Computed values

Sr4BiSb in Cmmm | PBEsol | cell volume per atom 37.1 Å³ per atom
hexagonal Laves phase TiFe2, +1.2% strain applied along the [0001] axis | SevenNet-l3i5 (machine-learned potential) | cell volume per atom 12.6 Å³ per atom [expt.: unstrained TiFe2 (P63/mmc): volume = 12.89 Å³/atom (diffraction)]
Nb2N in P-3m1 | r2SCAN | cell volume per atom 13.7 Å³ per atom
LiBH8O7 in P-1 | MACE-MPA-0+D3(BJ) (machine-learned potential) | cell volume per atom 7.9 Å³ per atom
rutile VO2 in P42/mnm, +1% strain applied along the [100] axis | PET-OMat-S (machine-learned potential) | cell volume per atom 10.3 Å³ per atom [expt.: unstrained VO2 (P42/mnm): volume = 9.77 Å³/atom (diffraction)]
ordered VSnS3.5Se0.5 in P3m1 | PBE+D3(BJ) | cell volume per atom 19.9 Å³ per atom
PbTiO3 in Amm2 | PET-MAD-S 1.6 (machine-learned potential) | cell volume per atom 12.6 Å³ per atom [expt.: PbTiO3 (P4mm): volume = 12.63 Å³/atom (diffraction)]
ordered W0.75Mo0.25O3 in P4mm | PBEsol | cell volume per atom 13.9 Å³ per atom
Na3SbS3 in R3c, under 6 GPa | PBEsol | cell volume per atom 19.1 Å³ per atom
BeVMn in Ama2, biaxially strained by +0.5% in the (001) plane | PBEsol | cell volume per atom 10.5 Å³ per atom
HfSSe in P3m1 | PBE+D3(BJ) (remark: doubtful) | cell volume per atom 23.0 Å³ per atom
face-centered cubic Co | optB86b-vdW | cell volume per atom 10.6 Å³ per atom [expt.: volume = 11.13 Å³/atom (diffraction)]
ordered Ge0.5Si0.5O2 in Fmmm, under 6 GPa | MACE-MPA-0 (machine-learned potential) | cell volume per atom 18.7 Å³ per atom
SrAl2GeO6 in P4/mmm, under 2 GPa | PBEsol | cell volume per atom 10.3 Å³ per atom
CuInW2O8 in P2 | MACE-MPA-0 (machine-learned potential) | cell volume per atom 12.3 Å³ per atom [expt.: CuInW2O8 (C2/c): volume = 11.68 Å³/atom (diffraction)]
Cu6AlGe in Pmm2 | vdW-DF-cx | cell volume per atom 12.3 Å³ per atom
ordered Ge1.5Sn1.5N4 in P-6 | PET-OMAD-S+D3(BJ) (machine-learned potential) | cell volume per atom 13.7 Å³ per atom
Y2TaNbO8 in C2, +3% uniaxial strain along [010] | PW91 | cell volume per atom 12.8 Å³ per atom
body-centered cubic Mo, bcc starting configuration | revPBE | cell volume per atom 16.0 Å³ per atom [expt.: volume = 15.57 Å³/atom (diffraction)]
GaAl3 in C2/m, -1.5% biaxial strain in the (001) plane | PET-OMAD-S (machine-learned potential) | cell volume per atom 16.2 Å³ per atom
Al3NPAs in P3m1 | PBE | cell volume per atom 18.0 Å³ per atom
AlB2As3 in Cmcm | rev-vdW-DF2 | cell volume per atom 19.9 Å³ per atom
AuLaO2 in P63/mmc | PBEsol | cell volume per atom 18.9 Å³ per atom
Mn2CoPtNi12 in I4/mmm | PET-OMat-S (machine-learned potential) | cell volume per atom 11.4 Å³ per atom